Zr2VC3 (P-3m1) by PET-OMAD-S (machine-learned potential) => V/N 11.3 Å^3/atom
LiBeAs (P4/nmm), -1.5% biaxial strain in the (100) plane by PET-OMat-S (machine-learned potential) => V/N 14.1 Å^3/atom; vs lab value: unstrained LiBeAs (P4/nmm): volume = 14.57 Å³/atom (diffraction)
Mg2Zn3Te5 (Imm2) by r²SCAN+rVV10 => V/N 30.1 Å^3/atom
Sc6SiGeC2 (Fm-3m), -1.6% biaxial strain in the (001) plane by DFT-PBEsol => V/N 16.4 Å^3/atom
VIr2Zn (P4/mmm), at 2 GPa by r²SCAN+D3(BJ) => V/N 13.4 Å^3/atom
Sc6CoNi3Zn2 (I4mm), -0.8% biaxial strain in the (001) plane by DFT-HSE06 => V/N 16.4 Å^3/atom
MgHg3S4 (P3m1) by DFT-HSE06 => V/N 25.2 Å^3/atom
corundum-type divanadium trioxide (R-3c) by DFT-HSE06 => V/N 10.1 Å^3/atom; vs lab value: volume = 9.91 Å³/atom (diffraction)
MoSi5Sn6 (P3m1) by HISS => V/N 27.4 Å^3/atom
CsCl-type titanium monoaluminide by SevenNet-l3i5 (machine-learned potential) => V/N 16.2 Å^3/atom
Sr2ZnO2Br2 (C2/m), -0.5% biaxial strain in the (100) plane by DFT-r2SCAN => V/N 21.8 Å^3/atom
orthorhombic silicon(IV) selenide, at 2 GPa by r²SCAN+D3(BJ) => V/N 25.0 Å^3/atom; vs lab value: SiSe2 (Ibam) at ambient pressure: volume = 28.25 Å³/atom (diffraction)
Zr3N4 (trizirconium tetranitride) (C2/m) by r²SCAN-L => V/N 13.6 Å^3/atom; vs lab value: Zr3N4 (I-43d): volume = 10.94 Å³/atom (diffraction)
BaSrIn2 (P4/mmm) by DFT-PBEsol => V/N 34.2 Å^3/atom
Ca2Pt3Zn (R-3m) by PET-MAD-S 1.6 (machine-learned potential) => V/N 18.5 Å^3/atom
Ba2ZnSi (R3m) by DFT-PBEsol => V/N 35.2 Å^3/atom
GaAl3AsSb3 (P3m1), -1.2% uniaxial strain along [0001] by DFT-r2SCAN => V/N 27.6 Å^3/atom
YOsGe3 (I4mm) by DFT (LDA) => V/N 18.4 Å^3/atom
Li4SnSiS6 (Cm) by DFT-PBEsol => V/N 20.6 Å^3/atom
ZrTi3C4 (Pm-3m) by DFT-r2SCAN => V/N 10.9 Å^3/atom
Zn (zinc metal) (Fm-3m) by DFT-HSE06 => V/N 15.2 Å^3/atom; vs lab value: Zn (P63/mmc): volume = 15.21 Å³/atom (diffraction)
Sc3In3ZrSe8 (R-3m) by PET-OMAD-S+D3(BJ) (machine-learned potential) => V/N 23.8 Å^3/atom
CsBe2Cl5 (C2) by DFT-PBEsol => V/N 25.1 Å^3/atom
InGaSSe2 (Cc), -1.5% biaxial strain in the (010) plane by PET-MAD-S 1.6 (machine-learned potential) => V/N 25.8 Å^3/atom